DFT results

| crystal | space group | system | functional | remark | result | measured |
|---|---|---|---|---|---|---|
| RhNaS2 | #166 | - | r2SCAN+D3(BJ)-ATM | - | harmonic average of the effective mass of holes over crystal directions 1.391 m_e | - |
| SnInCu3Se2 | #166 | - | r2SCAN meta-GGA | - | E_form -0.09 eV atom⁻¹ | - |
| BeK2GeCl6 | #146 | - | DFT (PBEsol) | - | E_form -1.50 eV atom⁻¹ | - |
| InCuMgTe2S | #8 | - | MACE-MPA-0 (machine-learned potential) | - | bulk modulus B 46 GPa | - |
| Ge2SSeTe2 | P3m1 | - | HSE06 hybrid DFT | doubtful: it includes the strain energy of another functional's geometry | E_form 0.10 eV atom⁻¹ | - |
| HP1-SiS2 | P21/c | +2.4% uniaxial strain along [010] | r2SCAN+D3(BJ) | - | atomic volume 23.0 Å3/atom | unstrained SiS2 (I-42d): volume 21.34 Å³/atom (diffraction) |
| hcp Co | - | - | DFT (PBEsol) | - | density of states within about 0.4 eV of the Fermi energy 0.997 states/eV per atom; spin polarization near the Fermi level -43.14 %; largest atomic spin magnetic moment 1.619 μB | ordered moment 1.72 μB (for Co, 0 K, neutron diffraction) |
| Nb5VN3 | #8 | - | r2SCAN meta-GGA | - | density of states within about 0.2 eV of the Fermi energy 0.422 states/eV per atom | - |
| Rh2CuTi3 | #123 | - | HSE06 hybrid DFT | - | theoretical band gap 0.00 eV | - |
| NiWTi2 | #71 | - | HSEsol | - | density of states within about 0.4 eV of the Fermi energy 0.389 states/eV per atom | - |
| Tl2AsBi | #122 | - | DFT-LDA | - | atomic volume 34.0 Å3/atom | - |
| CaRb2Cl2I2 | #139 | - | B3LYP | - | theoretical band gap 5.53 eV | - |
| B-type Sc2O3 | #12 | - | HSE06 hybrid DFT | - | theoretical band gap 5.23 eV | Sc2O3 (Ia-3): band gap 5.7 eV |
| CuV | #221 | cell parameters taken from VRu | DFT (PBEsol) | - | density of states within about 0.2 eV of the Fermi energy 1.129 states/eV per atom; average electron speed at the Fermi level 2.032 10⁵ m/s | - |
| NiMgO2 | #47 | - | HSE06 hybrid DFT | - | theoretical band gap 4.74 eV | - |
| In2Mn | #123 | - | DFT-LDA | without LO-TO splitting | maximum zone-center phonon frequency (no LO-TO splitting) 257 1/cm | - |
| ZnPtHf4 | #65 | - | DFT (PBEsol) | - | atomic volume 19.0 Å3/atom | - |
| HfCuAl5 | P4/mmm | - | PET-OMat-S (machine-learned potential) | - | G_VRH 47.55 GPa; E_VRH 122.3 GPa; C11 173.0 GPa; C12 26.32 GPa; C13 78.59 GPa; C33 150.9 GPa | - |
| Fe2CaBa3Se9 | #156 | - | DFT (PBEsol) | not the ground state; without LO-TO splitting | maximum zone-center phonon frequency (no LO-TO splitting) 255 1/cm | - |
| Zn2HfO4 | C2/m | - | MACE-MPA-0+D3(BJ) (machine-learned potential) | - | G_VRH 44.99 GPa; E_VRH 117.5 GPa; Hill-averaged Poisson ratio 0.305; speed of sound (longitudinal, polycrystalline) 4.810 km/s; transverse wave speed c_T in a polycrystalline solid 2.547 km/s; elastic Debye temperature θ_D 362.6 K | - |
| YClBr2 | C2/m | +2.25% biaxial strain in the (001) plane | DFT-LDA | without LO-TO splitting | maximum zone-center phonon frequency (no LO-TO splitting) 263 1/cm | - |
| stannite Cu2ZnGeSe4 | I-42m | - | r2SCAN meta-GGA | doubtful: the gap is so narrow that the bands may be crossed or inverted | theoretical E_g (direct) 0.090 eV | Cu2ZnGeSe4 (I-4): band gap 1.38 eV (powder, diffuse reflectance) |
| B2 AlRu | - | ε_[111] = -4.5%, uniaxial | r2SCAN meta-GGA | - | density of states within about 0.2 eV of the Fermi energy 0.720 states/eV per atom; average electron speed at the Fermi level 5.960 10⁵ m/s; direction-averaged ω_p 8.124 eV; Drude plasma frequency for light polarized in the basal plane 8.061 eV; bare c-axis plasma frequency ω_p,c 8.250 eV; direction-averaged ρλ 5.565 10⁻¹⁶ Ω m² | - |
| WRuO5 | #38 | - | r2SCAN meta-GGA | without LO-TO splitting | maximum zone-center phonon frequency (no LO-TO splitting) 907 1/cm | - |
| CsRbCa2Sb2 | P4mm | - | DFT (PBEsol) | - | C33 29.22 GPa; C44 5.92 GPa; Hill-averaged Poisson ratio 0.286; speed of sound (longitudinal, polycrystalline) 2.926 km/s; transverse wave speed c_T in a polycrystalline solid 1.601 km/s; elastic Debye temperature θ_D 154.5 K | - |
| GaInPAs | #160 | biaxially strained by -4.5% in the (0001) plane | HSE06 hybrid DFT | - | strain along the (0001) plane normal 2.387 % | - |
| MgPbSe2 | P-3m1 | - | r2SCAN meta-GGA | - | CBM effective mass 0.28 m_e | - |
| Hg2Cd3S4Te | #44 | P = 2 GPa | N12 | - | atomic volume 26.0 Å3/atom | - |
| AlGaInSb3 | #9 | - | DFT-LDA | - | atomic volume 29.8 Å3/atom | - |
| ordered Sr0.8Ca0.2S | #139 | - | DFT (PBEsol) | - | C13 19.28 GPa; C33 125.4 GPa; C44 27.21 GPa; Hill-averaged Poisson ratio 0.232; speed of sound (longitudinal, polycrystalline) 5.363 km/s; transverse wave speed c_T in a polycrystalline solid 3.168 km/s | - |
| FrAgS | Cmcm | - | r2SCAN meta-GGA | - | lowest q = 0 optical phonon frequency ν_opt (minus sign if imaginary) 24.83 1/cm; ε_∞ (isotropic average) 3.817; orientationally averaged refractive index in the long-wavelength limit 1.954 | - |
| MgSrS2O8 | #148 | biaxially strained by +1.5% in the (0001) plane | HSE06+BSE | - | binding energy E_b of the lowest-energy direct exciton 1.142 eV; n_BSE(589 nm) 1.691 | - |